formula & symmetry & system & method & computed Eg [eV] & experimental value \\
\hline
lanthanum diselenide & Immm & under biaxial strain of +2.25% in the (010) plane, other dimensions fixed & BLYP & 1.16 & LaSe2 (P21/c): band gap = 1.06 eV (film, optical transmission) \\